First-principles data

crystal; space group; functional; remark; result; expt.
CsAl₂F₆; R3̄m, no. 166; r2SCAN; -; total magnetic moment per atom 0.00 μ_B/atom; -
LiMnTiBr₆; C2, no. 5; r²SCAN+U+rVV10; the magnetic order is undecided; "largest local moment 4.55 Bohr magnetons; saturation magnetization 0.30 T; energy gain of the FM state over the most stable alternative spin configuration 0.0 meV per magnetic atom"; -
KCo2F7; P21/c; r2SCAN; -; total magnetic moment per atom 0.00 μ_B/atom; -
PbPdF6; R-3; PBEsol; -; total magnetic moment per atom 0.00 μ_B/atom; -
Tl₂AgGaF₆; R3̄, no. 148; HSE06; -; calculated electronic band gap 4.79 eV; -
YbIrGe; P4/nmm, no. 129; r2SCAN; -; mean atomic volume 19.4 Å^3/atom; YbIrGe (Pnma): volume = 17.85 Å³/atom (diffraction)
RuIrZn₂; Fm3̄m, no. 225; r2SCAN; -; "largest local moment 0.88 Bohr magnetons; saturation magnetization 0.28 T; absolute DOS spin polarization at E_F 70 %; energy gain of the FM state over the most stable alternative spin configuration 45 meV per magnetic atom"; -
CaNiRu2B2; Cmmm; r2SCAN; -; "ρ_calc 7.21 g/cm3; E_coh 5.66 eV/atom; N(E_F) 0.489 per eV per atom"; -
HgCdCoWO₆; P1, no. 1; r²SCAN+U; -; "largest local moment 2.91 Bohr magnetons; saturation magnetization 0.00 T; energy gain of the FM state over the most stable alternative spin configuration -56 meV per magnetic atom"; -
Ti₃MoSi₈; C222, no. 21; r2SCAN; -; ΔH_f -0.50 eV/atom; -
Li3B2O4F; Ibam; r2SCAN; -; ΔH_f -2.63 eV/atom; -
NiPd₃Be; P4mm, no. 99; r2SCAN; -; mean atomic volume 12.6 Å^3/atom; -
Sc(OH)₂Br; C2/m, no. 12; r²SCAN+rVV10; -; ΔH_f -2.07 eV/atom; -
MnCo₄Al₃; Im3̄m, no. 229; r²SCAN+rVV10; -; "ρ_calc 6.87 g/cm3; energy above the lowest-energy combination of other phases 22 meV per atom; E_coh 4.76 eV/atom; N(E_F) 0.41 per eV per atom"; -
Yb₄Sb₂O; I4/mmm, no. 139; r2SCAN; -; "G-modulus 38.9 GPa; tensile modulus 96 GPa"; -
calcite-type gallium borate; -; PBEsol, Reuss's bound at 300 K; -; PBEsol-calculated K_Reuss at room temperature 187 GPa; -
Ta₂Ni₃Ir₂Pt; P2₁/m, no. 11; r2SCAN; -; "ρ_calc 16.99 g/cm3; E_coh 6.78 eV/atom; N(E_F) 0.445 per eV per atom"; -
CaMg2As2; P-3m1; GW (G0W0 from r²SCAN); -; calculated electronic band gap 2.49 eV; -
MnWF₅; I4̄, no. 82; r²SCAN+U; -; ΔH_f -2.61 eV/atom; -
Ba₂NiSbO₆; R3̄m, no. 166; r2SCAN; -; mean atomic volume 14.0 Å^3/atom; -
La3NbSb5; P-62m; r2SCAN; -; "ρ_calc 7.34 g/cm3; E_coh 4.51 eV/atom; N(E_F) 0.354 per eV per atom"; -
vanadium oxydifluoride (VOF₂); Cc, no. 9; a study of an altermagnet's splitting in HSE06 (with r²SCAN's k-mesh correction); -; HSE06-calculated average altermagnetic (AM) splitting of opposite-spin bands 0.007 eV; -
TaMo₂B₆; P6/mmm, no. 191; PBE; -; ΔH_f -0.42 eV/atom; -
sodium aluminum molybdate (NaAlMo₂O₈); C2/c, no. 15; r2SCAN; -; total magnetic moment per atom 0.00 μ_B/atom; -